formula & symmetry & case & functional & remark & result & experiment \\
\hline
CsAuF2 & R-3m & - & SevenNet-0 (machine-learned potential) & - & volume 20.9 Å³ per atom & - \\
GeSb$_2$Se$_2$Te$_2$ & - & 2D slab & rev-vdW-DF2 & - & calculated smallest direct gap 0.874 eV & - \\
Cs2TeI6 & Fm-3m & +2.4% shear strain between [110] and [001] & DFT-PBEsol & without LO-TO splitting & highest zone-center phonon frequency 163 cm⁻¹ & - \\
PbB$_2$GeO$_6$ & #148 & -1.5% isotropic strain within the (0001) plane & DFT-PBE & - & strain normal to the (0001) plane 1.888 % & - \\
Ti$_2$CuAl & #65 & - & DFT-r2SCAN & - & longest distance from Cu to its first shell of neighbours 2.894 Å & - \\
PdCrO$_2$ & #12 & - & DFT-PBE & - & formation energy -1.42 eV per atom & - \\
Au$_3$Ag$_3$Sn$_2$ & #187 & - & AM05 & - & density of states within about 0.2 eV of the Fermi level 0.265 states/eV per atom & - \\
ordered Ga$_{0.5}$Al$_{0.5}$As & #31 & in the GaAlP$_2$ lattice & DFT (LDA) & - & calculated smallest direct gap 1.211 eV & - \\
NaPO3 & R-3c & - & DFT-PBE & - & volume 14.6 Å³ per atom & NaPO3 (P21/c): volume 13.00 Å³/atom (diffraction) \\
HfSSe & - & 2D slab, under an in-plane biaxial strain of +1% & DFT (LDA) & - & electron affinity 5.29 eV & - \\
W$_2$MoS$_6$ & - & 2D slab, uniaxially strained in-plane by +1.6%, normal to a shortest lattice vector & DFT-PBEsol & - & transverse strain in the plane -0.322 % & - \\
WNbAs2P2 & Cm, no. 8 & - & TPSS & - & density of states within about 0.2 eV of the Fermi level 0.464 states/eV per atom & - \\
Mg$_4$TiSiO$_8$ & #216 & - & DFT-r2SCAN & - & bulk modulus 175 GPa & - \\
Ti$_4$NbN$_5$ & #12 & uniaxially strained by -1% along [100] & DFT-PBE & - & volume 9.8 Å³ per atom & - \\
NbVS$_4$ & #187 & - & SevenNet-0 (machine-learned potential) & doubtful: it includes the strain energy of another functional's geometry & formation energy -0.89 eV per atom & - \\
Mo$_4$S$_6$SeTe & #156 & - & DFT-HSE06 & - & calculated smallest direct gap 1.342 eV & - \\
CoNi$_4$Si$_{10}$ & #166 & uniaxially strained by -2% along [0001] & MACE-MPA-0 (machine-learned potential) & - & volume 13.2 Å³ per atom & - \\
NbRh & #51 & - & DFT-PBEsol & - & density of states within about 0.2 eV of the Fermi level 1.022 states/eV per atom; mean Fermi velocity 4.029 10⁵ m/s & - \\
ordered ReSe1.5Te0.5 & P3m1 & - & PBE+D3(BJ) & - & formation energy -0.01 eV per atom & - \\
rhombohedral ordered In$_{0.5}$Ga$_{0.5}$AlO$_3$ & R3 & - & DFT-r2SCAN & - & formation energy -2.58 eV per atom & - \\
WNbS$_2$Te$_2$ & #187 & - & DFT-PBEsol & - & density of states within about 0.2 eV of the Fermi level 0.664 states/eV per atom & - \\
CsH2PO4 & P21/m & +0.75% biaxial strain in the (001) plane & DFT-PBE & - & longest distance from O to its first shell of neighbours 1.569 Å; strain normal to the (001) plane -0.665 % & - \\
NaLi$_2$CuTiSe$_4$ & #111 & -3% isotropic strain within the (001) plane & DFT-PBE & doubtful & hole mass (harmonic mean over directions) 1.526 m_e & - \\
Mg$_5$Cd$_2$O$_7$ & #139 & -3% isotropic strain within the (001) plane & PET-MAD-S 1.6 (machine-learned potential) & - & energy relative to the unstrained cell 19.73 meV/atom; mean in-plane stress, positive in tension -10.72 GPa & - \\
CuZnCl$_4$ & #115 & -1.5% isotropic strain within the (001) plane & PBE+D3(BJ) & - & density of states within about 0.2 eV of the Fermi level 0.601 states/eV per atom; spin polarisation near the Fermi level -44.13 %; largest spin moment on one atom 0.439 μB; energy relative to the unstrained cell 1.196 meV/atom; mean in-plane stress, positive in tension -0.479 GPa & - \\
ordered CdS$_{0.5}$Se$_{0.5}$ & #160 & - & HSE06@PBE & - & calculated band gap 1.54 eV & - \\
ordered In$_{0.5}$Al$_{0.5}$N & #8 & uniaxial [010] strain of -2.25%, laterally clamped & DFT-PBEsol & - & mean distance to the nearest neighbour 1.944 Å; shortest distance from Al to its first shell of neighbours 1.859 Å; longest distance from Al to its first shell of neighbours 1.950 Å & - \\
KTlCr$_2$F$_6$ & #225 & +1% isotropic strain within the (001) plane & DFT-PBEsol & - & net magnetic moment 0.80 μB per atom & - \\
niobium dioxide & #141 & - & DFT-PBEsol & - & volume 11.6 Å³ per atom & NbO2 (I41/a): volume 11.72 Å³/atom (diffraction) \\
sodium chromite & #12 & - & DFT-PBEsol & - & lattice constant a 5.046 Å; lattice constant b 2.981 Å; lattice constant c 5.593 Å; density 4.443 g/cm³; mean distance to the nearest neighbour 2.084 Å; β of the conventional cell 108.1 ° & - \\
Ge$_4$SSe$_2$Te & #6 & uniaxially strained by -2.25% along [010] & rev-vdW-DF2 & - & lattice constant a 4.568 Å; lattice constant b 3.831 Å; lattice constant c 10.99 Å; density 5.250 g/cm³; mean distance to the nearest neighbour 2.561 Å; shortest distance from S to its first shell of neighbours 2.445 Å & - \\
VMo$_4$Si$_{10}$ & #139 & - & vdW-DF-cx & - & calculated band gap 0.00 eV & - \\